First-principles data

[PBE+U] FeIn2O4 (space group Imma, no. 74): total magnetic moment per atom = 0.00 μ_B/atom
[GGA-PBE] double perovskite Ba2FeMoO6, at p = 1.5 GPa: DOS near E_F (about ±0.2 eV) = 0.213 states/eV per atom, spin polarization ratio near the Fermi energy = -100 %, maximum local spin moment = 3.709 μB; vs expt.: Ba2FeMoO6 (Fm-3m) at ambient pressure: ordered moment = 4.1 μB (for Fe, 10 K, neutron powder diffraction)
[PET-OMAD-S (machine-learned potential)] C3GeSi3Sn (space group R3m, no. 160): atomic volume = 13.9 Å3/atom
[GGA-PBEsol] AlAsGa2InP3 (space group Ima2, no. 46): energy per atom referenced to the Pm atomic arrangement = -5.722 meV atom⁻¹